Computed values

Q: What does GFN1-xTB (tight binding) give for cubic vanadium carbide?
A: The longitudinal speed of sound in a polycrystal is 7.859 km/s, the transverse speed of sound in a polycrystal is 4.398 km/s and the elastic Debye temperature is 707.1 K.

Q: What does WC give for ordered Pd$_2$Ge$_{0.75}$Si$_{0.25}$ [Pmm2, #25]?
A: The density of states within about 0.4 eV of the Fermi level is 0.467 states/eV per atom.

Task: estimate the DFT (r2SCAN) result for TiVMoN3 [P3m1] (at 4.5 GPa).
Answer: density of states within about 0.2 eV of the Fermi level 0.488 states/eV per atom

Q: What does r²SCAN+rVV10 give for AlB$_2$As$_3$ [P$\bar{3}$m1, #164] (P = 4.5 GPa)?
A: The density of states within about 0.4 eV of the Fermi level is 0.315 states/eV per atom.

Task: estimate the GW (G0W0 from PBE) result for AlCu$_2$ScO$_4$ [P$\bar{3}$m1, #164].
Answer: calculated band gap 3.16 eV

Task: estimate the hybrid DFT (HSE06) result for an isolated sheet of GeBi$_2$Te$_4$ (remark: doubtful: the step to a band edge, which was taken from another method's bands, may not hold here).
Answer: ionization potential 4.85 eV

Task: estimate the MACE-MPA-0 (machine-learned potential) result for HfSc$_2$BaO$_6$ [P4/mmm, #123].
Answer: volume 13.3 Å³/atom

Q: What does DFT (PBEsol) give for β-divanadium hydride [C2/m, #12]?
A: The shortest distance from V to its first shell of neighbours is 1.775 Å and the longest distance from V to its first shell of neighbours is 1.775 Å.

Q: What does PBEsol+D3(BJ) give for ZnCaSi$_2$O$_6$ clinopyroxene?
A: The calculated smallest direct gap is 4.313 eV.

Q: What does non-SCC DFTB (tight binding) give for cubic boron nitride (remark: without LO-TO splitting)?
A: The highest zone-center phonon is 871 cm-1.
As measured, BN (F-43m) has a highest zone-centre phonon of 1054 cm⁻¹.

Q: What does HSE06@PBE give for TaBiSr$_2$O$_6$ [Pmm2, #25]?
A: The calculated smallest direct gap is 3.306 eV.

Task: estimate the PET-MAD-S 1.6 (machine-learned potential) result for Ag$_2$FBr [P4/nmm, #129].
Answer: lowest optical phonon at the zone centre (negative if imaginary) -36.42 cm⁻¹